AsNiSe3 (space group C2/m, no. 12), -2.4% isotropic strain within the (001) plane; rev-vdW-DF2; V/N: 20.8 Å3/atom
HgPbS5Zn3 (space group R3m, no. 160); PBEsol; V/N: 22.8 Å3/atom
MgY2O4 (space group I4/mmm); r²SCAN; V/N: 11.9 Å3/atom
Lu2O6ScY (space group R3, no. 146), +1% isotropic strain within the (11-20) plane; PBEsol; V/N: 14.2 Å3/atom
MnO4V (space group Cmmm, no. 65), +1% isotropic strain within the (001) plane; PBE; V/N: 9.9 Å3/atom
ordered In0.5Ga0.25Al0.25N (space group Pm, no. 6), [010] axis strained uniaxially by +2%; r²SCAN; V/N: 13.3 Å3/atom
Li4N4NbSc (space group P2/m, no. 10), [100] axis strained uniaxially by -2%; PET-MAD-S 1.6 (machine-learned potential); V/N: 9.4 Å3/atom
MoSeTe (space group R3m, no. 160); optB86b-vdW; V/N: 22.7 Å3/atom
GeIrPtSi (space group P21/m, no. 11), [010] axis strained uniaxially by -3%; PBEsol; V/N: 15.0 Å3/atom
Ag4SeTe (space group Pc); PET-OMat-S (machine-learned potential); V/N: 22.3 Å3/atom
zinc-blende cadmium monoxide; PBE; V/N: 17.2 Å3/atom; vs experimental value: CdO (Fm-3m): volume = 12.95 Å³/atom (diffraction)
GeO4Ti (space group Pnc2, no. 30); r²SCAN; V/N: 9.7 Å3/atom
D023 zirconium trialuminide (space group I4/mmm, no. 139), under 2.5 GPa pressure; EAM (force field); V/N: 17.8 Å3/atom; vs experimental value: ZrAl3 (I4/mmm) at ambient pressure: volume = 17.34 Å³/atom (diffraction)
ordered SnGe0.5Si1.5N4 (space group Pm, no. 6), -2% isotropic strain within the (010) plane; PBE; V/N: 12.4 Å3/atom
ordered Mg0.2Zn0.8O (space group R3m, no. 160), +3% isotropic strain within the (0001) plane; rigid-ion Morse (force field); V/N: 12.1 Å3/atom
CaIn2 (space group P63/mmc, no. 194); PBE; V/N: 27.8 Å3/atom